1. CrZnF6 (R-3): HSE06 hybrid DFT (remark: without LO-TO splitting) highest zone-center phonon 670 cm⁻¹
2. Mn2VO4 (C2/m): MACE-MPA-0 (machine-learned potential) (remark: not the ground state; without LO-TO splitting) highest zone-center phonon 652 cm⁻¹
3. CoRhFeSi (F-43m): GGA-PBEsol (remark: without LO-TO splitting) highest zone-center phonon 292 cm⁻¹
4. As2CuO4 (P4/ncc): GGA-PBEsol (remark: not the ground state; without LO-TO splitting) highest zone-center phonon 668 cm⁻¹; vs lab value: As2CuO4 (tetragonal trippkeite (schafarzikite type), P42/mbc): highest zone-centre phonon 806.4 cm⁻¹ (295 K, Raman spectroscopy)
5. pyrochlore Ti2Lu2O7, uniaxially strained by -0.5% along [001]: r2SCAN meta-GGA (remark: without LO-TO splitting) highest zone-center phonon 807 cm⁻¹
6. SnHg (Pm-3m): vdW-DF3-opt2 (remark: without LO-TO splitting) highest zone-center phonon 72 cm⁻¹
7. K3GeSe3 (C2/m), -2.4% (010) biaxial strain: r2SCAN meta-GGA (remark: without LO-TO splitting) highest zone-center phonon 303 cm⁻¹
8. Ag2HOCl (P4mm): r2SCAN+D3(BJ) (remark: without LO-TO splitting) highest zone-center phonon 3727 cm⁻¹
9. InRb2CsBr4 (P2/m), uniaxially strained by +2.4% along [010]: GGA-PBEsol (remark: without LO-TO splitting) highest zone-center phonon 101 cm⁻¹
10. Hf2BiNaO6 (Imm2): r2SCAN meta-GGA (remark: without LO-TO splitting) highest zone-center phonon 798 cm⁻¹
11. cubic double perovskite TaAlSr2O6, uniaxially strained by -2.4% along [001]: DFT-LDA (remark: without LO-TO splitting) highest zone-center phonon 907 cm⁻¹
12. Be4Cd2S5Se (R3m): HSE06 hybrid DFT (remark: without LO-TO splitting) highest zone-center phonon 653 cm⁻¹
13. GaNb5 (P2/m), uniaxially strained by -0.75% along [100]: MACE-MPA-0 (machine-learned potential) (remark: without LO-TO splitting) highest zone-center phonon 230 cm⁻¹
14. LaSeBr (P4/nmm): DFT-LDA (remark: without LO-TO splitting) highest zone-center phonon 198 cm⁻¹
15. Mg2SSe (I-42d): r2SCAN meta-GGA (remark: without LO-TO splitting) highest zone-center phonon 337 cm⁻¹
16. NiFe2W (P4/mmm): PET-OMat-S (machine-learned potential) (remark: without LO-TO splitting) highest zone-center phonon 270 cm⁻¹
17. InBi2O4F (C2/m): SevenNet-0 (machine-learned potential) (remark: without LO-TO splitting) highest zone-center phonon 477 cm⁻¹
18. beta-Ti4Bi2O11, uniaxially strained by +0.5% along [010]: PET-OMAD-S (machine-learned potential) (remark: without LO-TO splitting) highest zone-center phonon 862 cm⁻¹
19. Sn2S3 (R-3m): r2SCAN+rVV10 (remark: without LO-TO splitting) highest zone-center phonon 297 cm⁻¹
20. Al4CdAs4S (R3m): GGA-PBEsol (remark: without LO-TO splitting) highest zone-center phonon 446 cm⁻¹
21. Sc2InYB2N6 (Cm): r2SCAN meta-GGA (remark: without LO-TO splitting) highest zone-center phonon 1400 cm⁻¹
22. AlSe (Fm-3m): GGA-PBEsol (remark: without LO-TO splitting) highest zone-center phonon 150 cm⁻¹
23. Sn3TiS6Te2 (P3m1), uniaxially strained by -4.5% along [11-20]: r2SCAN+D3(BJ) (remark: without LO-TO splitting) highest zone-center phonon 365 cm⁻¹
24. Y4Au3Li (P4/mmm): HSE12s (remark: without LO-TO splitting) highest zone-center phonon 333 cm⁻¹